DFT results

We ran DFT-r2SCAN on Ti6WIr5 (Cmmm) and found that its V/N is 14.9 Å³ per atom.
When Cs₃KAu₆S₅ (P31m, #157) is calculated with r2SCAN+rVV10, the V/N is 30.6 Å³ per atom.
We ran DFT-r2SCAN on BaPd₁₂Si₆ (R3̄m, #166) and found that its V/N is 16.4 Å³ per atom.
We ran DFT-r2SCAN on SrMgZn10 (Pmmm) and found that its V/N is 17.1 Å³ per atom.
When Rb2TlInO4 (P2/m) is calculated with DFT-r2SCAN, the V/N is 16.1 Å³ per atom.
When Mg₂Ir₃PtSi₄ (P4̄m2, #115) is calculated with DFT-r2SCAN, the V/N is 15.8 Å³ per atom.
We ran DFT-r2SCAN on PrCr₄Al₈ (I4/mmm, #139) and found that its V/N is 16.7 Å³ per atom.
When BaAgAuBi₂ (P2₁/m, #11) is calculated with r2SCAN+rVV10, the V/N is 28.5 Å³ per atom.
We ran DFT-r2SCAN on Cs₂KYbF₆ (Fm3̄m, #225) and found that its V/N is 20.6 Å³ per atom.
When magnesium amidoborane monoammoniate (P2₁/c, #14) is calculated with r2SCAN+rVV10, the V/N is 7.8 Å³ per atom.
We ran DFT-r2SCAN on FrAuSn₂ (Cmcm, #63) and found that its V/N is 34.2 Å³ per atom.
We ran DFT-r2SCAN on Mg₂InGa₆ (Immm, #71) and found that its V/N is 19.9 Å³ per atom.
We ran r2SCAN+U on CaNi₂O₄ (Cmcm, #63) and found that its V/N is 9.9 Å³ per atom.
We ran r2SCAN+U on La₂NpO₆ (C2/m, #12) and found that its V/N is 14.4 Å³ per atom.
We ran DFT-r2SCAN on Y₂Rh₃Al₉ (C2/c, #15) and found that its V/N is 16.6 Å³ per atom.
We ran r2SCAN+rVV10 on Cd₂PbSiAs₄ (I4̄, #82) and found that its V/N is 26.5 Å³ per atom.
We ran DFT-r2SCAN on IrTeSe2 (P1) and found that its V/N is 24.4 Å³ per atom.
When LiCaGa₄ (P6̄m2, #187) is calculated with DFT-r2SCAN, the V/N is 19.0 Å³ per atom.
We ran DFT-r2SCAN on Pb₂FePaO₈ (Cmmm, #65) and found that its V/N is 13.6 Å³ per atom.
When Ca₁₁InSb₉ (Iba2, #45) is calculated with r2SCAN+rVV10, the V/N is 29.5 Å³ per atom.
When Ag2SiSe3 (P21/c) is calculated with DFT-r2SCAN, the V/N is 24.4 Å³ per atom.
We ran DFT-r2SCAN on sodium tetrahydroborate (P4₂/nmc, #137) and found that its V/N is 8.9 Å³ per atom.
We ran r2SCAN+rVV10 on K₂AtBr (R3̄m, #166) and found that its V/N is 40.3 Å³ per atom.
When BaGa₂Si₂O₈ (P2₁/c, #14) is calculated with DFT-r2SCAN, the V/N is 14.8 Å³ per atom. When BaGa2Si2O8 (C2/c) is measured, the volume is 14.66 Å³/atom (diffraction).